Calculated properties

Formula, Symmetry, System, Theory, Remark, Result, experiment
orthorhombic magnesium silicon nitride, "Pna21, no. 33", +1.5% biaxial strain in the (100) plane, HISS, -, theoretical band gap 6.30 eV, "unstrained MgSiN2 (wurtzite-type superstructure, orthorhombic, Pna21): band gap 5.6 eV (powder, X-ray absorption and emission spectroscopy)"
Na2BaS2, "P-3m1, no. 164", -, PET-MAD-S 1.6 (machine-learned potential), -, formation energy per atom -1.77 eV/atom, -
Al4BSb5, "R3m, no. 160", -, TM, -, DOS within ~0.2 eV of E_F 0.035 states/eV per atom, -
Ga3NPSb, "P3m1, no. 156", at 4 GPa, DFT (LDA), -, DOS within ~0.2 eV of E_F 0.186 states/eV per atom, -
Zn2CdS2Se, "Cmc21, no. 36", -, DFT (LDA), -, formation energy per atom -0.75 eV/atom, -
HfV2C2, R-3m, -, TPSS, -, volume 11.6 Å^3/atom, -
Ga5P4Sb, R3m, -, GFN1-xTB (tight binding), -, volume 23.7 Å^3/atom, -
Zr3NbPd4Ga4, "Cm, no. 8", -, SG4, doubtful: it includes the strain energy of another functional's geometry, formation energy per atom -0.62 eV/atom, -
Ga4AlSbAs4, "R3m, no. 160", -, MACE-MPA-0 (machine-learned potential), without LO-TO splitting, highest Γ-point phonon frequency 325 1/cm, -
SiGe4C, "P3m1, no. 156", -, DFT-HSE06, -, formation energy per atom 0.45 eV/atom, -
B19 WIr, -, +1.5% biaxial strain in the (100) plane, DFT-HSE06, -, lowest Γ-point phonon frequency excluding acoustic modes (imaginary reported as negative) 72.52 1/cm, -
Pd3Al2GaO6, "C2/m, no. 12", -, DFT-r2SCAN, -, theoretical band gap 0.00 eV, -
BaSrCa3Te5, "Cm, no. 8", -, DFT-PBEsol, -, mean interatomic distance between calcium and its 6 nearest neighbouring atoms 3.196 Å; mean interatomic distance between strontium and its 6 nearest neighbouring atoms 3.281 Å, -
SrGeN2, I-42d, -, DFT-PBEsol, -, elastic tensor component C13 82.70 GPa; elastic tensor component C33 112.9 GPa; elastic tensor component C44 72.89 GPa; ν (Hill average) 0.286; longitudinal wave velocity of the polycrystalline aggregate 5.909 km/s; v_t (polycrystal) 3.236 km/s, -
Ga2Al2As3Sb, Cmm2, -, DFT-PBEsol, -, electron band mass 0.06 m₀, -
Al2Te3Se2, "Cm, no. 8", -, DFT (LDA), -, static relative permittivity 22.9, -